Computed values

According to r2SCAN+U, cubic potassium cobalt chloride (KCoCl3) [Pm-3m, No. 221] has a volume per atom of 23.4 Å³/atom.
At the r2SCAN+U level, CaFe2SiO6 [Cc] shows a volume per atom of 11.6 Å³/atom.
According to r2SCAN+U, monoclinic copper cobalt fluoride (CuCoF6) [C2/m, No. 12] has a volume per atom of 12.1 Å³/atom.
At the PBEsol level, rhombohedral strontium calcium niobium oxide (SrCaNb2O6) [R3, No. 146] shows a volume per atom of 13.5 Å³/atom.
According to r2SCAN, cubic Mn4Ni7Ga4 intermetallic [P-43m, No. 215] has a volume per atom of 12.5 Å³/atom.
At the r2SCAN+rVV10 level, rhombohedral cesium zirconium chloride (CsZr2Cl9) [R3m, No. 160] shows a volume per atom of 34.3 Å³/atom.
According to r2SCAN, monoclinic ordered Hg0.75Cd0.25Sb [P21, No. 4] (ISPIN = 1) has a volume per atom of 30.0 Å³/atom.
According to r2SCANh, tetragonal potassium lithium zinc chloride (KLiZnCl4) [I-4, No. 82] has a volume per atom of 26.4 Å³/atom.
According to r2SCAN, LaMn2B6 [Immm] has a volume per atom of 9.7 Å³/atom.
At the r2SCAN+U level, rhombohedral LaCoAlCmO6 [R3, No. 146] shows a volume per atom of 10.8 Å³/atom.
At the PBEsol level, monoclinic sodium strontium rhodium oxide (NaSr2RhO6) [P21/c, No. 14] shows a volume per atom of 13.2 Å³/atom.
At the HSEsol level, Ni2In-type strontium hydride shows a volume per atom of 13.3 Å³/atom. In experiments on SrH2 (Pnma), the volume is 14.93 Å³/atom (293 K, diffraction).
At the r2SCAN level, tetragonal MgMn4CoNi4 intermetallic [P4/m, No. 83] shows a volume per atom of 12.4 Å³/atom.
At the r2SCAN level, trigonal rubidium chromium fluoride (RbCrF3) [P3121, No. 152] shows a volume per atom of 15.1 Å³/atom.
At the r2SCAN+rVV10 level, monoclinic YC2O4Br3 [C2/m, No. 12] shows a volume per atom of 22.8 Å³/atom.
At the r2SCAN+rVV10 level, Mn4Rh4IrSb [R3m] shows a volume per atom of 14.4 Å³/atom.